{"formula": "HfZrSr2S6", "sg": "P-3m1", "xc": "GGA-PBE", "density [g/cm³]": 4.231, "mean distance to the nearest neighbour [Å]": 2.674, "lattice constant a [Å]": 6.796, "lattice constant c [Å]": 6.254, "mean distance from the Hf site to its 6 nearest neighbours [Å]": 2.534}
{"formula": "Ga2PSb", "sg": "P-4m2", "xc": "GGA-PBEsol", "density [g/cm³]": 5.037, "mean distance to the nearest neighbour [Å]": 2.459, "lattice constant a [Å]": 4.076, "lattice constant c [Å]": 5.796, "mean distance from the P site to its 4 nearest neighbours [Å]": 2.414}
{"formula": "MoSn2", "sg": "P6222", "xc": "GGA-PBEsol", "density [g/cm³]": 9.649, "mean distance to the nearest neighbour [Å]": 2.881, "lattice constant a [Å]": 5.178, "lattice constant c [Å]": 7.412, "mean distance from the Sn site to its 10 nearest neighbours [Å]": 2.950}
{"formula": "Eu2CuO4", "sg": "I4/mmm", "experiment": "a = 3.901, c = 11.903 Å (X-ray powder diffraction)", "xc": "GGA-PBE", "density [g/cm³]": 7.723, "mean distance to the nearest neighbour [Å]": 2.163, "lattice constant a [Å]": 3.922, "lattice constant c [Å]": 12.06, "mean distance from the Eu site to its 4 nearest neighbours [Å]": 2.314}
{"formula": "SnPtPr", "sg": "P-62m", "experiment": "a = 7.55, c = 4.126 Å (Guinier X-ray powder diffraction)", "xc": "GGA-PBE", "density [g/cm³]": 10.82, "mean distance to the nearest neighbour [Å]": 2.938, "lattice constant a [Å]": 7.616, "lattice constant c [Å]": 4.169, "mean distance from the Pr site to its 11 nearest neighbours [Å]": 3.266}
{"formula": "zinc germanium nitride", "sg": "P-6m2", "xc": "PBE+D3(BJ)", "density [g/cm³]": 5.337, "mean distance to the nearest neighbour [Å]": 1.881, "lattice constant a [Å]": 3.259, "lattice constant c [Å]": 5.617, "mean distance from the Ge site to its 3 nearest neighbours [Å]": 1.881}
{"formula": "WMoSe6", "sg": "Amm2", "xc": "rev-vdW-DF2", "density [g/cm³]": 6.383, "mean distance to the nearest neighbour [Å]": 2.402, "lattice constant a [Å]": 4.910, "lattice constant b [Å]": 4.834, "lattice constant c [Å]": 16.52, "mean distance from the Se site to its first shell of neighbours [Å]": 2.481}
{"formula": "RuZrPbBaO6", "sg": "P4mm", "xc": "GGA-PBE", "density [g/cm³]": 7.463, "mean distance to the nearest neighbour [Å]": 2.174, "lattice constant a [Å]": 4.118, "lattice constant c [Å]": 8.302, "mean distance from the Ru site to its first shell of neighbours [Å]": 1.955}